- CsSbF4 in C2, Cl substituting for F (1-fold site), 1 in 16: WC (remark: doubtful: it includes the strain energy of another functional's geometry) substitution energy E_sub 1.86 eV
- La2Pd3ZnSn4 in C222, No. 21, germanium atom occupying a tin lattice site (Ge(Sn)) (site 1 of 3), 1-in-12 replacement: rev-vdW-DF2 (remark: doubtful: it includes the strain energy of another functional's geometry) substitution energy E_sub -0.11 eV
- BaAuO2(11-20) in P63/mmc, No. 194, 8.4 Å thin film: r²SCAN surface formation energy 0.43 J/m2
- Mn2Fe5Co in R3m, No. 160, nickel atom occupying an iron lattice site (Ni(Fe)) (site 5 of 5), 20% Ni-doped: PBEsol DOS near EF (about ±0.4 eV) 1.583 states/eV per atom
- La5SiTe4(110) in I4/m, No. 87, 14.2 Å thin film: r2SCAN+SOC work function φ 2.80 eV
- Nb3Pd in Pm-3n, neutral Pd vacancy, 32-atom cell: HSE06 DOS near EF (about ±0.4 eV) 0.808 states/eV per atom
- Ca2Cu2Ga(100) in Immm, No. 71, 4.2 Å thin film: HSE06 calculated energy gap 0.00 eV
- Sc5AsSe4 in Immm, No. 71: r2SCAN+SOC DOS near EF (about ±0.4 eV) 0.552 states/eV per atom
- Mg2HfIn in P4/mmm, No. 123, zirconium atom occupying a hafnium lattice site (Zr(Hf)), 1-in-8 replacement: SevenNet-0 (machine-learned potential) substitution energy E_sub -0.36 eV
- ScInAlN3(010) in C2/c, No. 15, 9.3 Å thin film: HISS IP 5.58 eV
- Ga5Al2Sb7 in Cm, No. 8: HSE06 calculated widest DOS gap near the Fermi level EF 0.957 eV, calculated gap between the highest occupied and lowest unoccupied levels 0.957 eV
- WCoGe in P-62m, No. 189: HSE06 calculated energy gap 0.00 eV
- Hf3RhPd2Al3, (10-10) film, about 12 Å thick (on the ordered crystal's own axes), with Pt for the outermost Pd: r²SCAN work function φ 4.12 eV
- BaIrNiSi2 in I-4m2, Pt substituting for Ni, 1 in 5: OFR2 (remark: doubtful: it includes the strain energy of another functional's geometry) substitution energy E_sub -0.75 eV
- Sc3CF3 in R-3, No. 148, 2D form, 2-layer slab: HSE06+D3(BJ) DOS near EF (about ±0.2 eV) 0.317 states/eV per atom
- PbVO3Cl(001) in Pnma, No. 62, 7.1 Å thin film: PBEsol EA 5.15 eV
- Hf5Co2Au in I4/mcm, No. 140, neutral gold-on-cobalt antisite defect (Au(Co)), pure-element reservoirs, 32-atom supercell: r²SCAN E_form -0.16 eV
- PtNi2Cu4 in R3m: PBEsol enthalpy of formation 0.01 eV/atom
- TaAlCo2Cu2 in Imm2, No. 44: EAM (force field) bulk modulus K 146 GPa
- InGa3P3As in Pm, No. 6: MS1 calculated widest DOS gap near the Fermi level EF 1.283 eV, calculated gap between the highest occupied and lowest unoccupied levels 1.283 eV
- La2CoPt3Ge4 in C222, No. 21: PBEsol DOS near EF (about ±0.4 eV) 0.550 states/eV per atom, spin polarisation of the electronic states near the Fermi level -1.76 %, largest local spin magnetic moment μ_spin 1.064 μ_B
- BeGeN2 in Pna21, (100) surface, 7.7 Å film: HSE06 calculated energy gap 2.63 eV [experiment: bulk BeGeN2 (Pmc21): band gap = 4.9 eV (powder, diffuse reflectance)]
- HfCo2Ga5(100) in I4/mmm, No. 139, 5.9 Å thin film: MACE-MPA-0 (machine-learned potential) surface formation energy 1.43 J/m2
- SrCuNiP2(100) in I-4m2, No. 119, 6.0 Å thin film: rMS-RPBEl work function φ 3.35 eV
- Nb2CSe2 in R-3m, No. 166: rVV10 single-crystal elastic constant C33 59.98 GPa, single-crystal elastic constant C44 10.94 GPa, Poisson's ratio (Voigt–Reuss–Hill average) 0.271
- Sr3CaZr4O12 in P-42m, No. 111: TPSS (remark: doubtful: it includes the strain energy of another functional's geometry) enthalpy of formation -3.35 eV/atom
- B5N3P2 in Imm2, Zn incorporated on the B sublattice (next to 4 N), 1 in 35: PBEsol substitution energy E_sub 1.06 eV
- Ti5Ru6Sb in Immm, (001) surface, 19.6 Å film: r2SCAN+SOC calculated energy gap 0.00 eV
- Ti4SnC2P(11-20) in P-6m2, No. 187, 7.9 Å thin film: PBEsol DOS near EF (about ±0.2 eV) 0.475 states/eV per atom
- SrCa7 in Fm-3m, No. 225, barium atom occupying a strontium lattice site (Ba(Sr)), 1-in-4 replacement: r²SCAN substitution energy E_sub 0.17 eV
- BaSrPd2P2(11-20) in P-3m1, No. 164, 6.2 Å thin film: mBEEF DOS near EF (about ±0.2 eV) 0.738 states/eV per atom
- CdZn2S3(100) in Imm2, No. 44, 7.7 Å thin film: rev-vdW-DF2 EA 4.14 eV